First-principles data

Measurements on SrNbO3 (Pnma) find a volume of 13.07 Å³/atom (diffraction). We ran SevenNet-l3i5 (machine-learned potential) on the strontium niobium oxide SrNbO3 (Imma) and found that its volume per atom is 14 Å³/atom.

We ran MACE-MPA-0 (machine-learned potential) on RuNiIrAl2 (I4mm) (remark: doubtful: it relaxed to a cell whose proportions differ from the given one's by over 8%) and found that its volume per atom is 13 Å³/atom.

We ran PBEsol on the strontium aluminum niobium oxide Sr2AlNbO6 (P4/mmm) and found that its volume per atom is 12 Å³/atom.

As measured, ZnO (P63mc) has a volume of 11.90 Å³/atom (293 K, diffraction). We ran PET-OMat-S+D3(BJ) (machine-learned potential) on zinc blende ZnO and found that its volume per atom is 12 Å³/atom.

When Pb3Hg2S3Se2 (R3m) is calculated with PET-OMat-S (machine-learned potential), the volume per atom is 26 Å³/atom.

We ran Stillinger-Weber (force field) on ordered Cd0.5Zn0.5S (P3m1) (-2.4% biaxial strain parallel to (10-10)) and found that its volume per atom is 21 Å³/atom.

We ran PBE+D3(BJ) on TiPtSe2Te2 (P3m1) (+1.5% biaxial strain parallel to (0001)) and found that its volume per atom is 23 Å³/atom.

When unstrained AlPO4 (I-4) is measured, the volume is 12.94 Å³/atom (diffraction). We ran LDA on AlPO4 (I-4) (-0.75% biaxial strain parallel to (001)) and found that its volume per atom is 14 Å³/atom.

Measurements on Te (P3121) find a volume of 33.94 Å³/atom (diffraction). When Te (P4/mmm) is calculated with LDA, the volume per atom is 31 Å³/atom.

When the hafnium niobium nitride HfNbN2 (P4/mmm) is calculated with MACE-MPA-0 (machine-learned potential), the volume per atom is 11 Å³/atom.

When the indium aluminum nitride In2AlN3 (Immm) is calculated with SevenNet-l3i5+D3(BJ) (machine-learned potential), the volume per atom is 11 Å³/atom.

In experiments on WO2 (P21/c), the volume is 11.09 Å³/atom (diffraction). When rutile WO2 is calculated with PBEsol, the volume per atom is 11 Å³/atom.